DFT results

Ca2C12HF (P-6m2, No. 187); r²SCAN; heat of formation: -0.4 eV per atom
MgWO4 (magnesium tungstate) (P-43m, No. 215); r²SCAN+U; crystal density: 5.58 g/cm3; energy above the convex hull of competing phases: 154 meV atom⁻¹ [experimental value: MgWO4 (P2/c): density = 6.89 g/cm³]
DyS2 (dysprosium disulfide) (P21/c, No. 14), (10-1) face; r²SCAN+rVV10; surface energy per unit area: 1.0 J/m²
ordered ZnSb1.5As0.5 (P21/c, No. 14); r²SCAN; B0: 47 GPa
Hf4TeS (P63/mmc, No. 194); r²SCAN with the coupling to phonons; electronic heat capacity coefficient γel (r2SCAN functional): 4.64 mJ/(mol K²)
TlSe-type thallium monosulfide; HSE06; calculated Eg^dir: 1.49 eV [experimental value: TlS (TlS II, α-NaFeO2 type, R-3m): optical gap = 1.0 eV (298 K, metastable high-pressure phase, measured at ambient pressure; approximate, ±0.1 eV, optical absorption)]
TiMoRuTe (P4/nmm, No. 129); r²SCAN; heat of formation: -0.1 eV per atom
Cd9Ga4Te11 (Pmm2, No. 25); an independent-particle absorption spectrum (r²SCAN+rVV10, shifted to HSE06's gap); calculated energy of the absorption threshold above the fundamental gap: 0.21 eV; birefringence value (Δn) at λ = 589 nm: 0.150; real part of the complex refractive index at 589 nm: 3.35
Be2GeS4 (I-42m, No. 121); r²SCAN+rVV10; heat of formation: -0.9 eV per atom
Ti2NbO3 (P-62m, No. 189); r²SCAN+U; B0: 200 GPa
TiNi8Ga3 (P2/m, No. 10); a learned potential, Reuss's bound at 300 K, on a structure that the potential relaxed and DFT didn't; Reuss bulk modulus at 300 K from a machine-learning interatomic potential: 170.3 GPa
AlBO3 (aluminum orthoborate) (P6322, No. 182), temperature: 300, grain: 20; HSE06; component of the lattice thermal conductivity tensor along c at 300 K (DFT-HSE06, BTE): 29.43 W m-1 K-1
FeNbO4 (iron(III) niobate) (C2/m, No. 12); Boltzmann equation in r²SCAN+U; relative contribution of phonon coherences to the lattice thermal conductivity at 300 K (BTE, r2SCAN+U): 5.71 %; r2SCAN+U BTE mode-averaged phonon linewidth normalized by frequency at 300 K: 2.30 %
MgNi2O4 (I41/amd, No. 141); r²SCAN+U; crystal density: 4.90 g/cm3; energy above the convex hull of competing phases: 37 meV atom⁻¹
PdCr2F8 (P-1, No. 2), temperature: 300; HSE06; proportion of heat-carrying phonon scattering due to 4-phonon interactions at 300 K (Peierls-Boltzmann equation, HSE06 hybrid functional): 17.0 %; phonon mean free path at 50% cumulative lattice thermal conductivity at 300 K (BTE, HSE06): 19.0 nm
Cu2Be13Te14 (R3m, No. 160); HSE06; calculated Eg: 1.0 eV
Tl2PbBi2 (I4mm, No. 107); r²SCAN+rVV10; a-axis plasma energy ħω_p: 7.15 eV; b-axis plasma energy ħω_p: 7.15 eV; c-axis plasma energy ħω_p: 5.26 eV; largest plasma energy ħω_p along any direction: 7.15 eV
Ba6Gd2W3O18 (R-3, No. 148); r²SCAN (remark: the magnetic order is undecided); magnetization M: 0.5 μB per atom
HfSnO4 (Pmn21, No. 31); r²SCAN; B0: 217 GPa
ordered Ga0.125Al0.875N (Cm, No. 8); r²SCAN; LTC in the direction of easiest heat flow at 300 K from the phonon Boltzmann equation at the r2SCAN level: 147.12 W m-1 K-1
SiS2 (silicon disulfide) (R3m, No. 160); rev-vdW-DF2; magnetization M: 0.0 μB per atom
NaCoO2 (sodium cobalt oxide) (Pna21, No. 33); r²SCAN+U (remark: without scattering by spins); lattice thermal conductivity along the a axis at 300 K from the Boltzmann transport equation with r2SCAN+U: 2.82 W m-1 K-1; κ_lat,b (300 K, BTE, r²SCAN+U): 4.47 W m-1 K-1; phonon thermal conductivity in the c direction at 300 K from the BTE with r2SCAN+U force constants: 3.15 W m-1 K-1; lattice thermal conductivity along the most conductive direction at 300 K (BTE, r2SCAN+U): 4.47 W m-1 K-1; κl,avg (300 K, isotopically pure, BTE, r²SCAN+U): 3.48 W m-1 K-1 [experimental value: NaCoO2 (R-3m): thermal conductivity = 37 W/(m K) (in the basal plane, 300 K)]
Tm5S7 (C2/m, No. 12); r²SCAN+rVV10; B0: 92 GPa
CoNiBe2 (P4/mmm); r²SCAN+rVV10; cell volume per atom: 8 Å3/atom